Calculated properties

With hybrid DFT (HSE06), we obtain for RuC₂ [Pmmn, No. 59] a density of states within about 0.4 eV of the Fermi level of 0.364 states/eV per atom.
Calculations on Fe2CoAl2Ga2 [Cmm2] (2 + 2 superlattice) with OFR2 (remark: doubtful: the average over energy may be far from the value at the Fermi level itself, and can even change the other way) yield a density of states within about 0.4 eV of the Fermi level of 0.656 states/eV per atom.
Calculations on Cu3Sn [I4/mmm] with vdW-DF-C09 yield a density of states within about 0.4 eV of the Fermi level of 0.256 states/eV per atom.
Calculations on MoPt2-type Pt₂V [Immm, No. 71] with HSEsol+SOC yield a density of states within about 0.4 eV of the Fermi level of 0.493 states/eV per atom.
With DFT (PBEsol), we obtain for Cu₃Zn₃Au₂ [Pmmn, No. 59] ((2,2) superlattice) a density of states within about 0.4 eV of the Fermi level of 0.289 states/eV per atom.
Calculations on AlTiB₄ [P6/mmm, No. 191] ((2,2) superlattice) with AM05 yield a density of states within about 0.4 eV of the Fermi level of 0.202 states/eV per atom.
Calculations on Zr2PdAuGa2 [P-6m2] (1 + 1 superlattice) with DFT (PBEsol) yield a density of states within about 0.4 eV of the Fermi level of 0.617 states/eV per atom, a shear modulus (Hill average) of 62.12 GPa, a Young's modulus (Hill average) of 162.7 GPa, a highest zone-centre vibration of the computed cell of 247.9 cm⁻¹, a Poisson's ratio (Hill average) of 0.309 and a longitudinal speed of sound in a polycrystal of 4.725 km/s.
Calculations on GaAuCuLaGe [Imm2, No. 44] ((3,3) superlattice) with DFT (PBEsol) yield a density of states within about 0.4 eV of the Fermi level of 0.424 states/eV per atom.
Calculations on TaS₂ [R3̄m, No. 166] with rev-vdW-DF2 yield a density of states within about 0.4 eV of the Fermi level of 0.461 states/eV per atom.
Calculations on Mo₂VSi₃C₆ [P3m1, No. 156] with DFT (PBEsol) yield a density of states within about 0.4 eV of the Fermi level of 0.445 states/eV per atom.
With optPBE-vdW, we obtain for PbW₃ [Pm3̄n, No. 223] a density of states within about 0.4 eV of the Fermi level of 0.618 states/eV per atom.
With MVS, we obtain for Zr2Pd4ZnGa [P-3m1] (1 + 1 superlattice) a density of states within about 0.4 eV of the Fermi level of 0.586 states/eV per atom.
When CoFe0.5Al0.5 (Pm-3m) is measured, the ordered moment is 2.68 μB (film, 10 nm, for Fe, 300 K, XMCD sum rules). Calculations on L21 AlCo₂Fe with WC yield a density of states within about 0.4 eV of the Fermi level of 0.448 states/eV per atom, a spin polarisation near the Fermi level of -2.20 % and a largest spin moment on one atom of 2.725 μB.
Calculations on Sn₂Au₃Ag₃ [Pmm2, No. 25] ((1,1) superlattice) with DFT (r2SCAN) yield a density of states within about 0.4 eV of the Fermi level of 0.286 states/eV per atom.
With DFT (PBEsol), we obtain for CdSbP [R3m] a density of states within about 0.4 eV of the Fermi level of 0.359 states/eV per atom.
Calculations on Ir₆NbTa [P3̄m1, No. 164] ((2,2) superlattice) with DFT (r2SCAN) yield a density of states within about 0.4 eV of the Fermi level of 0.379 states/eV per atom.
With LAK, we obtain for hcp Y a density of states within about 0.4 eV of the Fermi level of 1.600 states/eV per atom.
Calculations on MnCr [Pm-3m] (1 + 1 superlattice) with r2SCAN+SOC (remark: doubtful: the run may have ended in a false, metastable or unconverged electronic or spin state) yield a density of states within about 0.4 eV of the Fermi level of 1.907 states/eV per atom, a largest spin moment on one atom of 3.585 μB and a largest orbital moment on one atom, in size of 0.031 μB.
Calculations on InNiTi [P6₃/mmc, No. 194] with DFT-LDA yield a density of states within about 0.4 eV of the Fermi level of 0.810 states/eV per atom.
Calculations on Sc4CoZnAlGa [R-3m] (2 + 2 superlattice) with DFT (PBEsol) yield a density of states within about 0.4 eV of the Fermi level of 0.579 states/eV per atom, a spin polarisation near the Fermi level of 7.08 % and a largest spin moment on one atom of 0.875 μB.
Experiment gives TaCo2Al (Fm-3m) an ordered moment of 0.75 μB (for Co). Calculations on TaCo2Al [Fm-3m] with WC yield a density of states within about 0.4 eV of the Fermi level of 0.524 states/eV per atom, a spin polarisation near the Fermi level of 3.23 % and a largest spin moment on one atom of 0.969 μB.
Calculations on Fe₂MnSi [P4/mmm, No. 123] with TM yield a density of states within about 0.4 eV of the Fermi level of 0.709 states/eV per atom, a spin polarisation near the Fermi level of -15.83 % and a largest spin moment on one atom of 2.227 μB.
With r2SCAN+rVV10, we obtain for NiCoPt₆Fe₄ [P4/mmm, No. 123] ((1,1) superlattice) a density of states within about 0.4 eV of the Fermi level of 0.735 states/eV per atom, a spin polarisation near the Fermi level of -58.73 % and a largest spin moment on one atom of 3.281 μB.
Calculations on ScNi [Pm-3m] with DFT-LDA yield a density of states within about 0.4 eV of the Fermi level of 0.700 states/eV per atom.